Formation energy: calculated and measured

B1 BaS: calculated: RPBE -2.07 eV/atom; GGA-PBE -2.122 eV/atom; the RPA on formation and cohesion (on r²SCAN's orbitals) -2.44 eV/atom; r²SCAN -2.428 eV/atom; MACE-MPA-0 (a learned potential that was trained on PBE), at its own relaxed structure and not DFT's -2.076 eV/atom; GGA-PBEsol -2.143 eV/atom; MS2 -2.305 eV/atom; r²SCANh -2.472 eV/atom | lab: -110 kcal/mol, or -2.39 eV/atom (formation enthalpy, 298 K)
ε-ZrH2 (I4/mmm): calculated: the RPA on formation and cohesion (on PBE's orbitals) -0.57 eV/atom; GGA-PBEsol -0.674 eV/atom; r²SCAN -0.633 eV/atom; PET-OMat-S (machine-learned potential) -0.597 eV/atom; r²SCAN+rVV10 -0.657 eV/atom; GGA-PBE -0.576 eV/atom | lab: -166.1 kJ/mol, or -0.5738 eV/atom (formation enthalpy, 298 K); -39 kcal/mol, or -0.564 eV/atom (formation enthalpy, 298 K); -40.5 kcal/mol, or -0.585 eV/atom (formation enthalpy, 298 K, decomposition pressures)
antifluorite Cu2Se: calculated: r²SCAN -0.03 eV/atom; PW91 0.098 eV/atom; PET-OMat-S (machine-learned potential) 0.018 eV/atom; DFT-LDA 0.029 eV/atom | lab: -55 kJ/mol, or -0.19 eV/atom (formation enthalpy, α cubic)
AgP2 (P21/c): calculated: GGA-PBE -0.038 eV/atom; PET-OMAD-S (machine-learned potential) -0.028 eV/atom; r²SCAN -0.05 eV/atom; PBE+D3(BJ) -0.024 eV/atom; HSE -0.065 eV/atom; HSEsol -0.07 eV/atom; PBE+D4 -0.042 eV/atom; GGA-PBEsol -0.044 eV/atom | lab: -11 kcal/mol, or -0.159 eV/atom (formation enthalpy, 298 K); -10.7 kcal/mol, or -0.155 eV/atom (formation enthalpy, 298 K); -43.3 kJ/mol, or -0.15 eV/atom (formation enthalpy, 298.15 K)
yttrium aluminum garnet (Y3Al5O12): calculated: HSE -3.418 eV/atom; DFT-LDA -3.657 eV/atom; r²SCAN -3.577 eV/atom; PBE0 -3.437 eV/atom; r²SCAN+D3 -3.62 eV/atom; GGA-PBE -3.258 eV/atom; GGA-PBEsol -3.349 eV/atom; rev-vdW-DF2 -3.484 eV/atom | lab: -7177 kJ/mol, or -3.719 eV/atom (formation enthalpy, 298 K, calorimetry)
HoH2 (Fm-3m): calculated: r²SCAN -0.802 eV/atom | lab: -51.7 kcal/mol, or -0.747 eV/atom (formation enthalpy, 298 K); -226 kJ/mol, or -0.781 eV/atom (formation enthalpy)
litharge (PbO): calculated: optB86b-vdW -1.191 eV/atom; vdW-DF-C09 -1.279 eV/atom; rev-vdW-DF2 -1.245 eV/atom; HSE06+D3 -1.053 eV/atom; PBE+D3(BJ) -1.123 eV/atom; PBEsol+D3 -1.149 eV/atom; DFT-LDA -1.287 eV/atom; r²SCAN+rVV10 -1.272 eV/atom | lab: -219.2 kJ/mol, or -1.136 eV/atom (formation enthalpy, litharge, tetragonal, B10 type, 298 K)
rock-salt PrN: calculated: r²SCAN+rVV10 -1.574 eV/atom; r²SCAN -1.501 eV/atom; GGA-PBE -1.239 eV/atom | lab: -321.3 kJ/mol, or -1.665 eV/atom (formation enthalpy, powder, 298 K, oxide melt solution calorimetry); -327 kJ/mol, or -1.69 eV/atom (formation enthalpy, rock salt)
MgO (Fm-3m): calculated: a learned potential, on a structure that the potential relaxed and DFT didn't, by a learned potential, on a structure that it relaxed and DFT didn't -3.124 eV/atom | lab: -601.6 kJ/mol, or -3.118 eV/atom (formation enthalpy, 298 K, microcrystal); -603 kJ/mol, or -3.12 eV/atom (formation enthalpy, from combustion enthalpy of the element); -601.5 kJ/mol, or -3.117 eV/atom (formation enthalpy, periclase, 298 K, assessed for consistency with phase equilibria)
NbBe12 (I4/mmm): calculated: the RPA on formation and cohesion (on r²SCAN's orbitals) -0.15 eV/atom; the RPA on formation and cohesion (on PBE's orbitals) -0.15 eV/atom; r²SCAN -0.161 eV/atom; GGA-PBE -0.147 eV/atom | lab: -125.52 kJ/mol, or -0.10007 eV/atom (formation enthalpy, 298.15 K); -29.8 kcal/mol, or -0.0994 eV/atom (formation enthalpy, 298 K)
anorthite (CaAl2Si2O8) (P-1): calculated: r²SCAN+rVV10 -3.275 eV/atom; r²SCAN -3.242 eV/atom | lab: -1009.3 kcal/mol, or -3.3667 eV/atom (formation enthalpy, anorthite, 298 K); -4234 kJ/mol, or -3.3756 eV/atom (formation enthalpy, anorthite, 298.15 K); -1012.5 kcal/mol, or -3.3772 eV/atom (formation enthalpy, anorthite, 298 K); -4227.9 kJ/mol, or -3.3707 eV/atom (formation enthalpy, 298 K)
gunningite (ZnSO4·H2O): calculated: GGA-PBE -1.29 eV/atom; r²SCAN -1.427 eV/atom; r²SCAN+rVV10 -1.469 eV/atom | lab: -1301.5 kJ/mol for ZnSO4(H2O), or -1.4988 eV/atom (formation enthalpy, 298 K)
B1 MnO: calculated: DFT-LDA -1.19 eV/atom; PBE0 -1.912 eV/atom; BLYP -1.384 eV/atom; GGA-PBEsol -1.195 eV/atom; MS2 -1.524 eV/atom; r²SCAN+rVV10 -1.918 eV/atom; HSE -1.893 eV/atom; r²SCAN -1.873 eV/atom | lab: -97 kcal/mol, or -2.1 eV/atom (formation enthalpy); -385.22 kJ/mol, or -1.9963 eV/atom (formation enthalpy, manganosite, 298 K, calorimetry)
matlockite PbClF: calculated: PBE+SOC -1.696 eV/atom; HSE -1.846 eV/atom; r²SCAN+rVV10 -2.091 eV/atom; GGA-PBEsol -1.819 eV/atom; PBE0 -1.868 eV/atom; HSE06+D3 -1.912 eV/atom; r²SCAN+SOC -1.916 eV/atom; r²SCAN -2.035 eV/atom | lab: -534.7 kJ/mol, or -1.847 eV/atom (formation enthalpy, 298 K); -534 kJ/mol, or -1.84 eV/atom (formation enthalpy, tetragonal)
K2MnO4 (Pnma): calculated: r²SCAN -1.824 eV/atom; r²SCANh -1.683 eV/atom; r²SCAN+U -1.686 eV/atom | lab: -1180 kJ/mol, or -1.747 eV/atom (formation enthalpy, orthorhombic)
wolframite-type NiWO4: calculated: r²SCAN0 -2.183 eV/atom; DFT-LDA -1.95 eV/atom; HSE -1.956 eV/atom; PBE0 -1.967 eV/atom; GGA-PBEsol -1.717 eV/atom; vdW-DF3-opt2 -1.846 eV/atom; GGA-PBE -1.672 eV/atom; PET-OMATPES (a learned potential that was trained on r²SCAN), at its own relaxed structure and not DFT's -1.938 eV/atom | lab: -1130 kJ/mol, or -1.95 eV/atom (formation enthalpy, 298 K, Kubaschewski's thermochemical tables); -1127 kJ/mol, or -1.947 eV/atom (formation enthalpy)